Simulation summary

Within PET-MAD-S 1.6 (machine-learned potential), Cu<sub>2</sub>NiSn in Pmmn ((001) in-plane biaxial strain of +1.5%) is found to have a V/N of 13.6 Å³/atom. In experiments on unstrained Cu2NiSn (Fm-3m), the volume is 13.26 Å³/atom (diffraction).
Within PET-OMat-S (machine-learned potential), GeSi<sub>3</sub> in Fmm2 is found to have an isotropic shear modulus μ (Hill approximation) of 36.73 GPa and a VRH-averaged elastic modulus E of 94.50 GPa.
SnO (tin(II) oxide) in Cmc2<sub>1</sub> was studied in rev-vdW-DF2, where its V/N equals 18.0 Å³/atom. Experiment gives it a volume of 19.88 Å³/atom (diffraction).
MnFePtCo<sub>5</sub> in Pmmm was studied in DFT (PBEsol) (remark: doubtful: it includes the strain energy of another functional's geometry), where its heat of formation equals 0.03 eV atom⁻¹.
Within PW91, In<sub>2</sub>NAs in Pmn2<sub>1</sub> is found to have a V/N of 21.8 Å³/atom.
Within DFT (PBEsol), PbSrRu<sub>2</sub>O<sub>6</sub> in Fm-3m (keeping the BaSrRu<sub>2</sub>O<sub>6</sub> lattice) is found to have a ⟨d<sub>NN</sub>⟩ of 2.136 angstrom and a mean distance d<sub>avg</sub> of the 12 nearest atoms from the Pb site of 2.790 angstrom.
Within DFT (PBE), cubic Ag2O in Pn-3m is found to have a lowest zone-centre optic mode frequency (negative when imaginary) of 44.84 cm^-1.
Within PBE+U, Lu<sub>2</sub>Mn<sub>2</sub>O<sub>5</sub> in Pbam is found to have a largest single-site spin moment (m<sub>max</sub>) of 4.540 μB.
Within DFT (PBE), NbHg in Pmma is found to have a V/N of 19.5 Å³/atom.
Within DFT (PBE), HfZrSi<sub>2</sub>O<sub>8</sub> in I-4m2 (ε_[100] = +2.4%, uniaxial) (remark: without LO-TO splitting) is found to have an ω<sub>max</sub>(Γ) of 969 cm^-1. In the lab, unstrained HfZrSi2O8 (alloy, I41/amd) shows a highest zone-centre phonon of 1014 cm⁻¹ (Raman spectroscopy).
Within r²SCAN+rVV10, WMo3Te8 in Pmm2 (-1% biaxial strain in the (010) plane) is found to have a calculated band gap E<sub>g</sub> of 0.90 eV.
Ba<sub>3</sub>HfTi<sub>2</sub>O<sub>9</sub> in P4/mmm was studied in DFT (PBEsol), where its unit-cell parameter a equals 4.057 angstrom, its lattice constant c equals 12.07 angstrom, its mass density equals 6.938 g/cc, its ⟨d<sub>NN</sub>⟩ equals 2.163 angstrom, its minimum first-shell coordination distance d<sub>min</sub> of O equals 1.951 angstrom and its distance from O to its farthest first-shell neighbor equals 2.112 angstrom.
Within DFT (PBE), CsMnAs<sub>2</sub>Te<sub>7</sub> in C2 is found to have a net spin moment of 0.25 μB/atom.
Within DFT (PBEsol), K<sub>2</sub>SeBr<sub>6</sub> (potassium hexabromoselenate(IV)) in Fm-3m ((001) in-plane biaxial strain of -1%) is found to have a mass density of 3.851 g/cc, a ⟨d<sub>NN</sub>⟩ of 2.798 angstrom, a minimum first-shell coordination distance d<sub>min</sub> of Se of 2.561 angstrom, a distance from Se to its farthest first-shell neighbor of 2.567 angstrom and a strain perpendicular to the (001) plane of 1.039 %.
Ni<sub>2</sub>GeSi in Pmn2<sub>1</sub> was studied in DFT (PBE), where its V/N equals 13.0 Å³/atom.
Within DFT (PBEsol), WMo2 in C2/m (-2% biaxial strain in the (001) plane) is found to have a unit-cell parameter a of 9.223 angstrom, a b of 4.351 angstrom, a lattice constant c of 5.460 angstrom, a mass density of 13.78 g/cc, a ⟨d<sub>NN</sub>⟩ of 2.662 angstrom and a minimum first-shell coordination distance d<sub>min</sub> of W of 2.661 angstrom.